o-LiMnO2, biaxially strained by +1% in the (010) plane
functional: r2SCAN
lattice parameter along the a axis: 2.826 angstrom
unit-cell parameter b: 4.512 angstrom
c lattice constant: 5.767 angstrom
theoretical density: 4.240 g/cm³
mean nearest-neighbor separation: 1.958 angstrom
minimum first-shell distance around O: 1.909 angstrom
experiment: LiMnO2 (Pmmn): a = 2.807, b = 4.577, c = 5.752 Å (powder, synchrotron X-ray diffraction, on the paper's own axes); unstrained LiMnO2 (orthorhombic, Pmmn): density = 4.2 g/cm³

CuPt-ordered In2PAs in R3m, -1% uniaxial strain along [0001]
functional: PBE
lattice parameter along the a axis: 4.293 angstrom
c lattice constant: 20.81 angstrom
theoretical density: 5.033 g/cm³
mean nearest-neighbor separation: 2.595 angstrom
minimum first-shell distance around P: 2.568 angstrom
longest P–neighbour distance in the first coordination sphere: 2.604 angstrom

FePdSb6 in C2/m
functional: PBE
lattice parameter along the a axis: 13.13 angstrom
unit-cell parameter b: 9.274 angstrom
c lattice constant: 9.313 angstrom
cell angle beta (conventional cell): 134.8 degrees

Au2Bi2PNCl2 in R3m, at p = 1.5 GPa
functional: rVV10
lattice parameter along the a axis: 3.956 angstrom
c lattice constant: 42.55 angstrom
theoretical density: 8.013 g/cm³
mean nearest-neighbor separation: 2.503 angstrom
minimum first-shell distance around Au: 2.286 angstrom
longest Au–neighbour distance in the first coordination sphere: 2.460 angstrom

NiSi in Pmmn, biaxially strained by +3.6% in the (001) plane
functional: PBE
lattice parameter along the a axis: 3.140 angstrom
unit-cell parameter b: 3.397 angstrom
c lattice constant: 4.633 angstrom
theoretical density: 5.832 g/cm³
mean nearest-neighbor separation: 2.314 angstrom
minimum first-shell distance around Ni: 2.314 angstrom
experiment: NiSi (Pmmn): a = 3.021 Å (synchrotron powder XRD, on the paper's own axes); unstrained NiSi (B31 (MnP type), Pnma): density = 5.86 g/cm³

ScB3N4 in Pmm2, at p = 1.5 GPa
functional: rev-vdW-DF2
lattice parameter along the a axis: 2.634 angstrom
unit-cell parameter b: 5.481 angstrom
c lattice constant: 10.04 angstrom
theoretical density: 3.057 g/cm³
mean nearest-neighbor separation: 1.520 angstrom
average nearest-neighbor distance at the 3-coordinate Sc site: 2.010 angstrom

SnGeO2 in Pnma
functional: rev-vdW-DF2
lattice parameter along the a axis: 5.249 angstrom
unit-cell parameter b: 4.439 angstrom
c lattice constant: 11.37 angstrom
theoretical density: 5.601 g/cm³
mean nearest-neighbor separation: 1.995 angstrom

WHfS3Te in P3m1, at p = 1 GPa
functional: r2SCAN+D3(BJ)
lattice parameter along the a axis: 3.470 angstrom
c lattice constant: 12.23 angstrom
theoretical density: 7.631 g/cm³
mean nearest-neighbor separation: 2.522 angstrom
minimum first-shell distance around Te: 2.853 angstrom
longest Te–neighbour distance in the first coordination sphere: 2.853 angstrom